SrH4O3 (Pmc21) (+1.6% biaxial strain in the (100) plane) was studied in PET-OMat-S+D3(BJ) (machine-learned potential), where its ΔE vs. the undeformed cell equals 1.037 meV atom⁻¹ and its average in-plane normal stress (+ tensile, − compressive) equals 1.107 GPa. TiTaC2 (titanium tantalum carbide) (No. 10) (-0.75% axial strain in the [001] direction) was studied in DFT-PBEsol, where its mean atomic volume equals 10.4 Å^3/atom. Within DFT-PBE, TiBiAl2O6 (titanium bismuth aluminum oxide) (No. 155) is found to have a volumetric mass density of 6.506 g/cm^3, an avg. NN distance rNN of 1.965 Å, a lattice parameter a of 5.262 Å, a cell parameter along the c axis of 12.99 Å and a ⟨d⟩ from the Ti site to its 12 NNs of 2.648 Å. InScO3 (indium scandium oxide) (No. 155) was studied in DFT-r2SCAN (remark: doubtful: it includes the strain energy of another functional's geometry), where its formation energy per atom equals -2.84 eV per atom. tetragonal CsO2 (-2.4% biaxial strain parallel to (001)) was studied in PET-OMAD-S (machine-learned potential), where its ΔE vs. the undeformed cell equals 5.132 meV atom⁻¹ and its average in-plane normal stress (+ tensile, − compressive) equals -1.684 GPa. SrCaRu2O6 (strontium calcium ruthenium oxide) (No. 38) was studied in DFT-PBEsol, where its N(E) within ~0.2 eV of EF equals 0.639 states/eV per atom. Within CHGNet 0.3.0 (machine-learned potential), Ru3PtPdNi intermetallic (No. 25) (+1% biaxial strain parallel to (001)) is found to have a mean atomic volume of 14.2 Å^3/atom. Within LAK, Ga2AlN3 (gallium aluminum nitride) (No. 15) is found to have a computed lowest direct band-gap energy E_dir of 2.496 eV. In the lab, Ga2AlN3 (alloy, P63mc) shows a band gap of 4.09 eV (film, photoluminescence peak). MnCo4Ni3 intermetallic (No. 115) (+0.8% biaxial strain parallel to (100)) was studied in MEAM (force field), where its mean atomic volume equals 11.2 Å^3/atom. Within DFT-PBEsol, HfTaNb2C4 (hafnium tantalum niobium carbide) (No. 12) (-2% biaxial strain parallel to (001)) is found to have a maximum first-shell bond length around niobium of 2.261 Å and a strain perpendicular to the (001) plane of 1.093 %. CaZn3O4 (Amm2) (-1% biaxial strain in the (010) plane) was studied in rigid-ion Morse (force field), where its mean atomic volume equals 13.6 Å^3/atom. Within MACE-MPA-0 (machine-learned potential), Nb4AsP3 (C2) (-3% uniaxial strain along [010]) is found to have a mean atomic volume of 15.8 Å^3/atom. Within PET-OMat-S (machine-learned potential), Ag5NiSn2 intermetallic (No. 25) (ε = +2% along [100], all other strain components zero) is found to have a ΔE vs. the undeformed cell of 2.586 meV atom⁻¹ and a σ_uniaxial (tensile > 0) of 2.195 GPa. tetragonal PbTiO3 was studied in DFT-PBE (remark: doubtful: it relaxed to a cell whose proportions differ from the given one's by over 8%; without LO-TO splitting), where its highest Γ-point phonon frequency equals 759 cm-1. Measurements on it find a highest zone-centre phonon of 626.8 cm⁻¹ (tetragonal perovskite, ceramic, 300 K, unpolarised Raman). Within DFT-PBEsol, ErCoAuB2 (erbium cobalt gold boride) (No. 119) is found to have a N(E) within ~0.2 eV of EF of 1.625 states/eV per atom, a degree of spin polarisation around EF of -62.71 % and a largest local spin magnetic moment μ_spin of 2.617 Bohr magnetons. InGaP2 (indium gallium phosphide) (No. 156) was studied in DFT-PBEsol, where its volumetric mass density equals 4.510 g/cm^3, its avg. NN distance rNN equals 2.406 Å, its lattice parameter a equals 3.986 Å, its cell parameter along the c axis equals 6.594 Å and its ⟨d⟩ from the P site to its 4 NNs equals 2.454 Å.